Calculations on the (100) surface of stannite Ag2CdGeSe4 [I-42m] (11.7 Å film) with HISS+SOC yield a calculated Eg of 1.84 eV.
With HSE06+D3, we obtain for Ti3Br2Cl4 [P1] a calculated Eg of 1.24 eV.
With DFT (r2SCAN), we obtain for NbNiAs(001) [Pnma] (14.4-Å-thick slab) a calculated Eg of 0.00 eV.
Calculations on ScIrO4(001) [P21/c] (10.5-Å-thick slab) with WC yield a calculated Eg of 0.00 eV.
With hybrid DFT (HSE06), we obtain for BiGaTeO6(11-20) [P312] (7.8-Å-thick slab) a calculated Eg of 3.49 eV. Measurements on bulk BiGaTeO6 (P312) find a band gap of 3.49 eV (298 K, UV-vis diffuse reflectance).
Calculations on ZrSi [C2/c] with hybrid DFT (HSE06) yield a calculated Eg of 0.00 eV. Measurements on ZrSi (B27, Pnma) find a band gap of 0 eV (metallic, no gap).
Calculations on KIrS2 [R3m] with HISS+SOC yield a calculated Eg of 2.92 eV.
Calculations on MgLa2Al(110) [P4/mmm] (8.0-Å-thick slab) with hybrid DFT (HSE06) yield a calculated Eg of 0.00 eV.
With DFT (PBEsol), we obtain for Pt3Al [I4/mcm] a calculated Eg of 0.00 eV.
Calculations on Rh2O3 [Pbcn] with hybrid DFT (HSE06) yield a calculated Eg of 2.59 eV. In experiments on Rh2O3 (Rh2O3-I, corundum, R-3c), the optical gap is 1.22 eV (indirect, weak transition near 830 nm, reflectance).
Calculations on Zr3Ru2Si4(010) [C2/m] (4.0-Å-thick slab) with hybrid DFT (HSE06) yield a calculated Eg of 0.00 eV.
Calculations on TiAl3N4(100) [I4/mmm] (4.1-Å-thick slab) with DFT (PBEsol) yield a calculated Eg of 0.00 eV.